{"formula": "hexagonal Ag4 Al5 Cu1", "sg": "P-6m2", "case": "at 3 GPa", "xc": "EAM (force field)", "remark": "doubtful: it relaxed to a cell whose proportions differ from the given one's by over 8%", "cell volume per atom [Å3/atom]": 15.9}
{"formula": "tetragonal diindium pentatelluride", "sg": "I4/m", "xc": "PBEsol", "cell volume per atom [Å3/atom]": 33.2, "expt.": "In2Te5 (C2/c): volume 35.19 Å³/atom (diffraction)"}
{"formula": "w-boron nitride", "sg": "P63mc", "case": "biaxially strained by -1.5% in the (0001) plane", "xc": "non-SCC DFTB (tight binding)", "cell volume per atom [Å3/atom]": 6.2, "expt.": "unstrained BN (F-43m): volume 5.91 Å³/atom (diffraction)"}
{"formula": "monoclinic scandium tantalate", "sg": "P21/c", "xc": "SevenNet-0 (machine-learned potential)", "cell volume per atom [Å3/atom]": 12.0}
{"formula": "orthorhombic Cd1 Mg2 O3", "sg": "Immm", "case": "biaxially strained by -3% in the (001) plane", "xc": "PBEsol", "cell volume per atom [Å3/atom]": 10.3}
{"formula": "silver perrhenate scheelite", "xc": "r2SCAN", "cell volume per atom [Å3/atom]": 13.9, "expt.": "volume 14.18 Å³/atom (297 K, diffraction)"}
{"formula": "tetragonal Cd2 Mg1 Mo1 O6", "sg": "I4/m", "xc": "PET-OMat-S (machine-learned potential)", "cell volume per atom [Å3/atom]": 11.9}
{"formula": "Mg5ZnS6", "sg": "C2/m", "xc": "PBEsol", "cell volume per atom [Å3/atom]": 17.1}